formula & symmetry & case & theory & remark & result & measured \\
\hline
triclinic Zr$_{7}$N$_{8}$ & P$\bar{1}$ & fluorine interstitial (F$_{i}$) & DFT-r2SCAN & - & interstitial fluorine binding energy 1.80 eV; V(host + one F atom) − V(host) 7.9 Å³; net cell magnetic moment change ΔM for one added F atom 0.00 μ_B & - \\
Ba2VO(PO4)2 & C2/c & - & r2SCAN+U & the magnetic order is undecided & magnetic moment per atom 0.1 μB/atom & - \\
α-Bi$_{2}$Te$_{3}$ & - & - & DFT-r2SCAN & - & cell volume per atom 36 Å3/atom & volume = 33.95 Å³/atom (diffraction) \\
tetragonal Zn$_{4}$Pt$_{2}$Pr(301) surface & P4$_{2}$/mnm & - & DFT-r2SCAN & - & E$_{surf}$ 1.3 J/m2 & - \\
orthorhombic PdTiZr(100) surface & Amm2 & - & DFT-r2SCAN & - & E$_{surf}$ 1.8 J/m2 & - \\
Li3Cu7P4 & R3m & - & DFT-r2SCAN & - & density 5.46 g/cc; energy relative to competing phases 40 meV per atom; energy of cohesion 3.57 eV atom⁻¹; N(E$_{F}$) 0.34 per eV per atom & - \\
monoclinic Cd$_{8}$Si$_{8}$Sb$_{15}$Te & C2 & - & HSEsol & - & ΔH$_{f}$ 0.0 eV atom⁻¹ & - \\
rhombohedral BeZn$_{3}$S$_{4}$ & R3m & - & QSGW with the vertex & - & quasiparticle band gap from QSGW including vertex corrections 4.51 eV; vertex-corrected QSGW direct band gap 4.51 eV & - \\